Calculated properties

PBEsol predicts that tetragonal ErTi2Ga4 [I4/mmm, #139] (under biaxial strain of +1.5% in the (001) plane) has an a of 6.797 angstrom, a calculated density of 7.382 g/cc and a nearest-neighbor distance averaged over all atoms of 2.711 angstrom. When unstrained ErTi2Ga4 (YbMo2Al4 type, I4/mmm) is measured, the density is 7.32 g/cm³ (X-ray density, powder diffraction). When unstrained ErTi2Ga4 (I4/mmm) is measured, a = 6.706, c = 5.47 Å (diffraction). r2SCAN+rVV10 gives MnNbZn6 [P4/mmm] a calculated Eg of 0.00 eV.